1. Mn₂Fe₃Ni₇ in #69, Ag_Ni (next to 4 Fe, 4 Mn and 4 Ni), 7.14% Ag: PBEsol density of states N(E) averaged over approximately EF ± 0.4 eV 1.039 states/eV per atom, spin polarisation near the Fermi level -15.29 %, total magnetic moment per cell 35.9 μ_B, maximum site-projected spin moment 2.851 μ_B
2. LuSi2 in P6/mmm, neutral Lu vacancy, 36-atom cell, Si-rich: optB88-vdW (remark: doubtful: it includes the strain energy of another functional's geometry) formation enthalpy 1.4 eV
3. alpha-cristobalite SiO2 in P41212, (001) surface, 8.8 Å film: HSE06@PBE calculated direct band gap 5.574 eV [experiment: bulk SiO2 (P42/mnm): optical gap 8.75 eV (single crystal, 290 K, optical absorption threshold)]
4. NaNbO₃ in #221: HSE06@PBE calculated electronic band gap 3.5 eV [experiment: optical gap 3.29 eV (cubic, powder, polymerised gel synthesis, UV-visible absorption)]
5. Sn₄Ge₅Si₅ in #1, neutral Sn_Ge (site 3 of 5), 28-atom cell, from the pure elements: LDA (remark: doubtful: it includes the strain energy of another functional's geometry) formation enthalpy 0.0 eV
6. TiTaSi₄ in #38: PBE density of states N(E) averaged over approximately EF ± 0.2 eV 0.432 states/eV per atom
7. TaPbS₂ in #194, neutral V_S, 32-atom cell, from the pure elements: PET-OMat-S (machine-learned potential) formation enthalpy 3.3 eV
8. tetragonal InTe in I4/mcm, (101) surface, 8.3 Å film: PBE E_surf 0.3 J m⁻²
9. Sb₂SeTe₂ in #160: HSE06@PBE calculated electronic band gap 0.2 eV [experiment: Sb2SeTe2 (alloy, R-3m): band gap 0.38 eV (4.2 K, infrared transmission)]
10. CrSbS₃ in #156, free-standing 2D crystal, 3 layers: rev-vdW-DF2 mean nearest-neighbor separation 2.413 Å, out-of-plane distance between the outermost atoms 24.55 Å, average interlayer distance d 9.145 Å
11. MnP-type PdGe: LDA formation energy from the elements -0.5 eV/atom
12. MnBi₂Te₄, Ge_Mn in a sheet, 1 in 4: PBE total magnetic moment per cell 15 μ_B, maximum site-projected spin moment 4.091 μ_B
13. NaYAgIn in #99: PBE (remark: doubtful) average Fermi velocity 3.494 10⁵ m/s
14. C₂Si in #156, Ga_C (site 4 of 4), 25% Ga: r2SCAN mean distance between the dopant and the closest atom 2.098 Å, lattice volume change on a per-atom basis 23.74 %
15. ScTaO₄ in #30, Zr_Sc, 1 in 4: PBE (remark: doubtful: it includes the strain energy of another functional's geometry) substitutional energy 1.5 eV
16. (112̄0)-oriented layered hexagonal AlN surface, 9.9 Å film: LDA ionization potential (IP) 5.0 eV [experiment: AlN (P63mc): ionisation energy 9.5 eV (air-exposed epitaxial film, unchanged after sputter and anneal, synchrotron ARUPS)]
17. In₂AlGaPAs₃ in #25: PBEsol vt (polycrystal) 2.648 km s⁻¹, elastic-constant Debye temperature TD 301.6 K
18. (112̄0)-oriented YSi₂ surface in #191, 10.2 Å film: PBEsol mean nearest-neighbor separation 2.560 Å, geometric slab thickness excluding atomic radii 8.215 Å, minimum distance between any two atoms 2.338 Å
19. (110)-oriented Rb₂ClBr surface in #123, 14.5 Å film: PBE ionization potential (IP) 5.4 eV
20. rutile-type VF₂, neutral v_F, under +0.5% of biaxial strain in the (001) plane, 24-atom cell: PBEsol total magnetic moment per cell 24.93 μ_B, maximum site-projected spin moment 2.797 μ_B
21. AgIn, (100) film, about 7 Å thick (on the ordered crystal's own axes), with Sn for the outermost In: LDA workfunction 4.4 eV
22. In₂GaAlO₆ in #8, Si_In (4-fold site), 1 in 6: MACE-MPA-0+D3(BJ) (machine-learned potential) substitutional energy -4.2 eV
23. AlSb in F-43m, (110) surface, 11.0 Å film: r2SCAN+D3(BJ) E_surf 0.8 J m⁻²
24. FeCoO₄, vanadium dopant on a Fe site in a sheet, 1 in 6: LDA substitutional energy -3.6 eV
25. (101̄0)-oriented ZrS surface in #194, 11.6 Å film: WC workfunction 3.7 eV
26. MgZnO2 in P3m1: LDA calculated largest gap near EF 1.299 eV, calculated gap between the highest occupied and lowest unoccupied levels 1.299 eV [experiment: Mg0.5Zn0.5O (alloy): band gap 4.5 eV (film, metastable solid solution)]
27. NbWS₂Se₂ in #187, vanadium dopant on a Nb site, 1 in 4: r2SCAN+rVV10 density of states N(E) averaged over approximately EF ± 0.4 eV 0.228 states/eV per atom, spin polarisation near the Fermi level -3.87 %, total magnetic moment per cell 1.988 μ_B, maximum site-projected spin moment 1.370 μ_B
28. CsCdIBr₂ in #123: MACE-MPA-0 (machine-learned potential) volume 39 Å³ per atom
29. (112̄0)-oriented NiAl₆ surface in #166, 7.0 Å film: r2SCAN density of states N(E) averaged over approximately EF ± 0.2 eV 0.406 states/eV per atom
30. (112̄0)-oriented CdZnTe₂ surface in #156, 8.8 Å film: LDA E_vac − E_CBM 3.6 eV
31. NbMoSe₄ in #8, free-standing 2D crystal, 1 layer: PBE (remark: doubtful: it includes the strain energy of another functional's geometry) formation energy from the elements -0.7 eV/atom
32. (101̄0)-oriented ZrN surface in #194, 11.0 Å film: PBE+rVV10L workfunction 4.1 eV [experiment: ZrN (Fm-3m): work function 3.9 eV]